With DFT (LDA), we obtain for Cu3Au-type Ag3Au (remark: without LO-TO splitting) a highest-frequency Γ mode without LO–TO splitting of 188 cm-1.
With PET-OMat-S (machine-learned potential), we obtain for GaAlSb2 (space group P-4m2) (+3% strain along the [110] axis, no transverse cell relaxation) (remark: without LO-TO splitting) a highest-frequency Γ mode without LO–TO splitting of 305 cm-1.
Calculations on Sn3Ge3Si2 (space group P3m1) with GFN1-xTB (tight binding) (remark: without LO-TO splitting) yield a highest-frequency Γ mode without LO–TO splitting of 422 cm-1.
Calculations on Ga6N5P (space group P3m1) with PET-OMAD-S (machine-learned potential) (remark: without LO-TO splitting) yield a highest-frequency Γ mode without LO–TO splitting of 676 cm-1.
Calculations on PtMo3Te8 (space group Pmm2) with rVV10 (remark: without LO-TO splitting) yield a highest-frequency Γ mode without LO–TO splitting of 264 cm-1.
Calculations on In2PSb (space group P-4m2) (constrained to the In2AsSb lattice) with DFT (LDA) (remark: without LO-TO splitting) yield a highest-frequency Γ mode without LO–TO splitting of 277 cm-1.
With DFT-PBEsol, we obtain for LaIrSi3 (space group I4mm) (biaxially strained by -2.25% in the (110) plane, cell otherwise fixed) (remark: without LO-TO splitting) a highest-frequency Γ mode without LO–TO splitting of 417 cm-1.
Calculations on InGa2Al2Sb5 (space group Cm) with PET-MAD-S 1.6+D3(BJ) (machine-learned potential) (remark: without LO-TO splitting) yield a highest-frequency Γ mode without LO–TO splitting of 322 cm-1.
With PET-OMAD-S (machine-learned potential), we obtain for Pb3ZnS2Se2 (space group I4/mmm) (remark: without LO-TO splitting) a highest-frequency Γ mode without LO–TO splitting of 174 cm-1.
With PET-OMAD-S+D3(BJ) (machine-learned potential), we obtain for 3R-WS2 (space group R3m) (applied [1-100]–[0001] shear of +3.6%) (remark: without LO-TO splitting) a highest-frequency Γ mode without LO–TO splitting of 433 cm-1. Experimentally, WS2 (P63/mmc) has a highest zone-centre phonon of 438 cm⁻¹ (at 300 K, by infrared reflectance, on a pressed pellet).
With DFT-PBE, we obtain for Si3C5 (space group P-43m) (remark: without LO-TO splitting) a highest-frequency Γ mode without LO–TO splitting of 882 cm-1.
Calculations on Tl2InBr3 (space group Cmmm) with PET-MAD-S 1.6 (machine-learned potential) (remark: without LO-TO splitting) yield a highest-frequency Γ mode without LO–TO splitting of 76 cm-1.
With GFN1-xTB (tight binding), we obtain for SC16 GaAs (space group Pa-3) (remark: without LO-TO splitting) a highest-frequency Γ mode without LO–TO splitting of 229 cm-1. Experimentally, GaAs (F-43m) has a highest zone-centre phonon of 269 cm⁻¹ (far-infrared ellipsometry).
With DFT (r2SCAN), we obtain for GeSi3 (space group R3m) (-2% biaxial strain in the (0001) plane) (remark: without LO-TO splitting) a highest-frequency Γ mode without LO–TO splitting of 520 cm-1. Measurements on Si0.75Ge0.25 (diamond-type random alloy, Fd-3m) find a highest zone-centre phonon of 502 cm⁻¹ (film, 300 K, Raman scattering).
Calculations on Al5P3As2 (space group R3m) with MACE-MPA-0 (machine-learned potential) (remark: without LO-TO splitting) yield a highest-frequency Γ mode without LO–TO splitting of 434 cm-1.
With DFT (r2SCAN), we obtain for PtO (space group P42/mmc) (remark: without LO-TO splitting) a highest-frequency Γ mode without LO–TO splitting of 644 cm-1. In experiments on it, the highest zone-centre phonon is 657 cm⁻¹ (B1g, highest of Raman-active modes only, Raman scattering).